Computed values

Within r2SCAN+D3(BJ), Sn4TiS4Se6 (P3m1) (at 4 GPa) is found to have a volume of 22 Å³/atom.
CaNbNO2 (P4mm) was studied in optB86b-vdW (remark: doubtful), where its direction-averaged hole mass mh (harmonic mean) equals 0.595 m_0.
TlSnCl3 (thallium tin trichloride) (R-3) was studied in rVV10, where its CBM effective mass equals 1.00 m_0.
Within HSE12s, SrCa2Si (P4/mmm) is found to have a lowest optical-branch frequency at the BZ center (negative for an imaginary mode) of 58.65 cm-1.
Within PBEsol, Ca2Zn2SeTe3 (Cm) is found to have a CBM effective mass of 0.23 m_0.
Within HSE06, BaBi2S3O3 (Cm) is found to have a crystallographic density Dx of 5.897 g/cm3, an avg. NN distance rNN of 2.314 Å, an a-axis lattice constant of 6.244 Å, a b of 10.22 Å, a unit cell dimension c of 6.190 Å and an interaxial angle β in the conventional cell of 94.21 °.
Within PBEsol, Ca2SiSe5 (Cm) (remark: doubtful: the gap is so narrow that the bands may be inverted) is found to have a CBM effective mass of 0.24 m_0.
Within r2SCAN, Ca2TeF2 (I4/mmm) is found to have an enthalpy of formation of -3.3 eV per atom.
BaLuPd2P2 (P-3m1) was studied in r2SCAN, where its calculated energy gap equals 0.0 eV.
Ag2Ga3Al3 (R32) was studied in OFR2, where its calculated energy gap equals 0.0 eV.
Within r2SCAN+D3(BJ), Ge3SeS5 (P3m1) is found to have a lowest optical-branch frequency at the BZ center (negative for an imaginary mode) of 23.43 cm-1.
Ni2In3 (P-3m1) (uniaxial [11-20] strain of -1.6%) was studied in r2SCAN, where its a-axis lattice constant equals 4.380 Å, its unit cell dimension c equals 5.324 Å, its crystallographic density Dx equals 8.772 g/cm3, its avg. NN distance rNN equals 2.625 Å, its minimum distance from Ni to its nearest neighbors equals 2.618 Å and its maximum distance from Ni to its first-shell neighbors equals 2.981 Å. Measurements on unstrained Ni2In3 (P-3m1) find a = 4.387, c = 5.295 Å (diffraction).
Within r2SCAN, CsIrS2 (R3m) (remark: without LO-TO splitting) is found to have a maximum zone-center phonon frequency (no LO-TO splitting) of 342 cm-1.
PdMnO2 (R-3m) was studied in PBEsol (remark: doubtful; without LO-TO splitting), where its maximum zone-center phonon frequency (no LO-TO splitting) equals 661 cm-1.
Mg3BN3 (P4/mmm) (+3% biaxial strain in the (001) plane, other dimensions held) was studied in PBEsol, where its lowest optical-branch frequency at the BZ center (negative for an imaginary mode) equals 146.2 cm-1.
Within r2SCAN, Zr4Nb3 (I4/mmm) (remark: without LO-TO splitting) is found to have a maximum zone-center phonon frequency (no LO-TO splitting) of 178 cm-1.